HSE06@PBE run on trigonal Al2InN3 (P3m1), (11-20) slab, t_film = 4.9 Å finished: valence band maximum below the vacuum level = 5.90 eV
PBE run on Zn2PI, 2D form (remark: doubtful) finished: valence band maximum below the vacuum level = 4.06 eV
PBEsol+D3(BJ) run on orthorhombic HgCd2STe2 (Imm2), (010) slab, t_film = 8.9 Å finished: valence band maximum below the vacuum level = 5.28 eV
PBEsol+D3(BJ) run on tetragonal ordered Ga0.2Al0.8P (I-4), (100) slab, t_film = 8.7 Å finished: valence band maximum below the vacuum level = 5.59 eV
PBE0@PBE run on rutile germanium dioxide (P4_2/mnm), (001) slab, t_film = 7.2 Å finished: valence band maximum below the vacuum level = 8.83 eV
LDA run on rhombohedral NaBiF4 (sodium bismuth fluoride) (R-3m), (11-20) slab, t_film = 4.0 Å finished: valence band maximum below the vacuum level = 6.88 eV
PBEsol run on Na2CuF4 (P21/c), (010) surface, 13.8 Å film finished: valence band maximum below the vacuum level = 5.29 eV
PBE+D3(BJ) run on rhombohedral ordered Mg0.75Zn0.25Se (R-3m), (11-20) slab, t_film = 3.8 Å finished: valence band maximum below the vacuum level = 6.23 eV
HSE06 run on CaKCO3F, (11-20) surface slab, ~8 Å thick, outermost O replaced by Se finished: valence band maximum below the vacuum level = 5.70 eV
LDA run on B-tantalum pentoxide, (001) slab, t_film = 8.0 Å finished: valence band maximum below the vacuum level = 8.60 eV
rev-vdW-DF2 run on orthorhombic GeS (Pnma), sheet, 4 layers finished: valence band maximum below the vacuum level = 5.08 eV [measured: GeS (orthorhombic layered, Pnma): ionisation energy = 5.74 eV (XPS)]
LDA run on trigonal ZrSSe (P-3m1), 2D form, 4 ML finished: valence band maximum below the vacuum level = 5.84 eV